Calculated properties

When InAlO<sub>3</sub> (indium aluminum oxide) in R32 is calculated with GGA-PBE, the computed band gap is 2.3 eV. We ran r²SCAN on ZrCrN<sub>2</sub> (zirconium chromium nitride) in P4/mmm and found that its net magnetic moment is 0.8 μB/atom. We ran GGA-PBE on a free-standing 2D crystal of Bi<sub>2</sub>Sb<sub>4</sub>Se<sub>6</sub>Te<sub>3</sub> (+2.4% biaxial strain in its plane) and found that its computed smallest direct gap is 0.872 eV. When GaAs (gallium arsenide) in F-43m (on the lattice of GaP) is calculated with WC, the hole mass (harmonic mean over directions) is 0.139 m_e. When unstrained GaAs (zincblende, F-43m) is measured, the hole mass is 0.45 m_e. We ran GGA-PBE on La2O3 in P-3m1 (+2.4% biaxial strain in the (10-10) plane) and found that its volume is 17 Å³/atom. In the lab, unstrained La2O3 (Ia-3) shows a volume of 18.62 Å³/atom (diffraction). We ran GGA-PBEsol on CsCl-type TlBr in Pm-3m and found that its hole mass (harmonic mean over directions) is 0.308 m_e. In the lab, TlBr (Pm-3m) shows a hole mass of 0.7 m_e (cubic, polaron). When Ta<sub>5</sub>MoN<sub>6</sub> (tantalum molybdenum nitride) in P-6m2 (-1.2% biaxial strain in the (0001) plane) is calculated with GGA-PBEsol, the density of states within about 0.4 eV of the Fermi level is 0.180 states/eV per atom, the energy relative to the unstrained cell is 7.872 meV/atom and the mean in-plane stress, positive in tension is -9.699 GPa. When Ca6As2Cl3Br3 in P-4m2 is calculated with GGA-PBEsol, the formation energy is -2.0 eV/atom. When GaAlO<sub>3</sub> (gallium aluminum oxide) in Cm (+1.2% shear strain between [001] and [010]) is calculated with GGA-PBE, the computed smallest direct gap is 3.068 eV. Measurements on GaAlO3 (alloy, R-3c) find a band gap of 6.45 eV (film, XPS energy-loss onset). When β-N<sub>4</sub>Si<sub>3</sub> (+2.25% shear strain between [11-20] and [1-100]) is calculated with GFN1-xTB (tight binding), the computed band gap is 4.9 eV. Measurements on unstrained N4Si3 (amorphous) find a band gap of 5.0 eV (stoichiometric). We ran GGA-PBE on GeSi3 in P3m1 (+2% biaxial strain in the (10-10) plane, other dimensions held) (remark: without LO-TO splitting) and found that its highest zone-center phonon frequency is 466 cm-1. When Si0.75Ge0.25 (diamond-type random alloy, Fd-3m) is measured, the highest zone-centre phonon is 502 cm⁻¹ (film, 300 K, Raman scattering). We ran LDA on Cu<sub>2</sub>GaAlO<sub>4</sub> (copper gallium aluminum oxide) in P-3m1 (+1% uniaxial strain along [11-20], other dimensions held) and found that its energy relative to the unstrained cell is 0.883 meV/atom and its uniaxial stress, positive in tension is 2.739 GPa.